DFT results

Compound  Symmetry  measured  Functional  Mean atomic volume [Å³/atom]
LiGd intermetallic  P4/nmm, no. 129  -  r²SCAN  27.2
Y4IrSe3  Cmmm  -  r2SCAN+rVV10  24.3
Sr$_3$MgGa$_8$(SeO$_3$)$_{16}$  P1, no. 1  -  HSE06  13.8
cobalt niobium sulfide (Co$_2$Nb$_4$S$_{13}$)  C2/m, no. 12  -  r2SCAN+rVV10  19.0
Ba8Zn7Pt(CO3)8F16  Pm  -  r²SCAN  12.7
PrRh2Pb  Fm-3m  -  r²SCAN  20.1
CsSbTeO6  P312  -  HSE06  18.2
MgNi$_7$C$_{32}$O$_{32}$  R3, no. 146  -  r2SCAN+rVV10  15.8
silver bismuth telluride (AgBiTe)  C2/m, no. 12  -  r2SCAN+rVV10  29.6
YMnSi  P4/nmm  -  r²SCAN  19.3
silver vanadium technetium fluoride (Ag$_8$V$_7$TcF$_{48}$)  P-1, no. 2  -  r²SCAN  14.0
copper cadmium germanium sulfide (Cu$_2$CdGeS$_4$)  I-42m, no. 121  Cu2CdGeS4 (Pmn21): volume 19.85 Å³/atom (diffraction)  r²SCAN  19.8